First-principles data

(001)-oriented NaIn₂I₃ surface (Immm, #71), d_slab = 21.5 Å by PBEsol -> theoretical band gap 1.31 eV
(001)-oriented Ca₂Ni surface (Cmcm, #63), d_slab = 11.9 Å by PBEsol -> surface energy 0.74 J/m²
W₄Mo₃ (R3m, #160), neutral W vacancy (next to 1 Mo and 7 W), 28-atom cell, Mo-rich growth conditions by r2SCAN -> defect formation energy 3.66 eV
Hf2AsP (R3m), (11-20) surface, 10.9 Å film by LDA -> density of states within about 0.2 eV of the Fermi level 0.506 states/eV per atom
(112̄0)-oriented ZnSn₂Bi surface (R3m, #160), d_slab = 4.4 Å by HSE06 -> theoretical band gap 0.00 eV
La₂Ni₂Au (Cmmm, #65) by HSEsol -> density of states within about 0.2 eV of the Fermi level 0.602 states/eV per atom
(110)-oriented MgTiAuAg surface (F4̄3m, #216), d_slab = 11.4 Å by LDA -> density of states within about 0.2 eV of the Fermi level 0.731 states/eV per atom
Sr₂IrCoSi₂ (P4̄m2, #115), neutral Si vacancy, pure-element reservoirs, 24-atom supercell by HSE06 (remark: doubtful: it includes the strain energy of another functional's geometry) -> defect formation energy 3.61 eV
(010)-oriented Sc₂Pt₂Ga₃Al surface (Cm, #8), d_slab = 6.3 Å by r2SCAN+SOC -> work function 4.38 eV
(110)-oriented Ta₂Nb₅ surface (I4/mmm, #139), d_slab = 4.6 Å by MACE-MPA-0 (machine-learned potential) -> surface energy 2.08 J/m²
LaTaGe (P4/nmm, #129), Si substitutional on Ge, substituted fraction x = 1/8 by r2SCAN -> substitution energy 0.05 eV
Hf5Fe4Pd (P4/mmm), (110) surface, 8.7 Å film by HSE06 -> density of states within about 0.2 eV of the Fermi level 0.530 states/eV per atom
ZrTiPdIn (P4mm), neutral Zr-on-In antisite, 32-atom cell by r2SCAN+D3(BJ) -> density of states within about 0.4 eV of the Fermi level 0.997 states/eV per atom
Y5Co2Pt (Fmmm) by PBEsol -> lattice constant a 10.02 Å, lattice constant b 10.02 Å, lattice constant c 14.05 Å
Nb3WC4 (R-3m) by AM05 -> density of states within about 0.4 eV of the Fermi level 0.382 states/eV per atom
ZrFeRhGa (F4̄3m, #216) by PBEsol -> density of states within about 0.4 eV of the Fermi level 0.352 states/eV per atom
Hf₄Cr₂CN₅ (P3̄m1, #164) by OFR2 -> density of states within about 0.4 eV of the Fermi level 0.301 states/eV per atom, spin polarisation near the Fermi level 2.99 %, largest spin moment on one atom 2.658 μB
CaZn₂Al₂ (P4/nmm, #129), Sn substitutional on Zn (5-fold site), 25% Sn substitution by r2SCAN -> lattice constant a 4.239 Å, lattice constant c 11.38 Å, mean distance from the doped site to its 5 nearest neighbours 2.794 Å, change in volume per atom 6.527 %
(110)-oriented B2 OsAl surface, d_slab = 6.4 Å by HSEsol -> theoretical band gap 0.00 eV [experiment: bulk OsAl (Pm-3m): band gap 0 eV (a metal, no gap)]
TaRh (P4/mmm) by r2SCAN+SOC -> density of states within about 0.2 eV of the Fermi level 0.724 states/eV per atom, mean Fermi velocity 6.255 10⁵ m/s
Ag3AsO4 (P-43n), Ta substituting for As, 1 in 4 by HSE06 -> density of states within about 0.4 eV of the Fermi level 0.001 states/eV per atom
NiO (R3̄m, #166) by AK13 -> theoretical widest gap near the Fermi level 2.057 eV, theoretical gap between filled and empty levels 2.057 eV [experiment: band gap 4.0 eV (powder, O K-edge x-ray emission and absorption)]
CsBeBr₃ (Cmc2₁, #36), Te substitutional on Br (next to 2 Be), substituted fraction x = 1/18 by PBEsol -> substitution energy 2.72 eV
Rb₂VF₄ (I4/mmm, #139), Cs substitutional on Rb, substituted fraction x = 1/8 by PBEsol -> substitution energy 0.04 eV